DFT results

CsAgGe2Cl6 (space group Pa-3), (100) surface by DFT-r2SCAN → ionization potential 7.0 eV
GaS (space group R-3m), (0001) surface by r²SCAN+rVV10 → ionization potential 6.1 eV; vs lab value: GaS (P63/mmc): ionisation energy 6.5 eV
BeTe (space group P6_3mc), (11-20) surface by DFT-r2SCAN → ionization potential 5.6 eV
BaPdS2 (space group Cmcm), (110) surface by r²SCAN+rVV10 → ionization potential 3.4 eV
Li2Zn3GeP4 (space group I-42m), (102) surface by DFT-r2SCAN → ionization potential 4.7 eV
AgCu2Sc3Se6 (space group C2/m), (001) surface by DFT-r2SCAN → ionization potential 4.6 eV
BeCd2ZnAs8 (space group C222), (100) surface by r²SCAN+rVV10 → ionization potential 5.1 eV
Na2NiTiO4 (space group C2/c), (20-1) surface by r²SCAN+U → ionization potential 4.7 eV
KSbP2S6 (space group P2_1), (10-1) surface by DFT-r2SCAN → ionization potential 6.3 eV
Cu2O (space group Pn-3m), (111) surface by r²SCAN+rVV10 → ionization potential 5.0 eV; vs lab value: ionisation energy 5.62 eV (cuprite, simple cubic, (111) face, 300 K, photoemission with 6 eV laser light)
PtSbP (space group P2_13), (100) surface by DFT-r2SCAN → ionization potential 5.0 eV
InGaS2 (space group Pnma), (101) surface by r²SCAN+rVV10 → ionization potential 5.8 eV
ZnAl3As3S (space group Pmn2_1), (010) surface by DFT-r2SCAN → ionization potential 5.5 eV
Ba2MgAsP (space group Cmc2_1), (130) surface by r²SCAN+rVV10 → ionization potential 3.2 eV
LuBi3O6 (space group Pc), (010) surface by DFT-r2SCAN → ionization potential 5.2 eV
SeO2 (space group P2_12_12_1), (110) surface by r²SCAN+rVV10 → ionization potential 7.4 eV
LiMg2Sc2AsS4 (space group C2/m), (31-2) surface by r²SCAN+rVV10 → ionization potential 4.8 eV
PbNi2V2O8 (space group I4_1cd), (100) surface by r²SCAN+U → ionization potential 6.5 eV
OsV2S6 (space group P6_3/mcm), (0001) surface by r²SCAN+rVV10 → ionization potential 6.0 eV
RbCu3Se2 (space group R-3m), (11-23) surface by r²SCAN+rVV10 → ionization potential 3.4 eV
Ba2LaAs2Br (space group P-3m1), (0001) surface by DFT-r2SCAN → ionization potential 4.1 eV
ordered In0.5Ga0.5N (space group I-42d), (102) surface by r²SCAN+rVV10 → ionization potential 5.6 eV
γ-TeO2 (space group P212121), (110) surface by DFT-r2SCAN → ionization potential 6.3 eV
CsAsTe (space group P-421c), (110) surface by r²SCAN+rVV10 → ionization potential 4.1 eV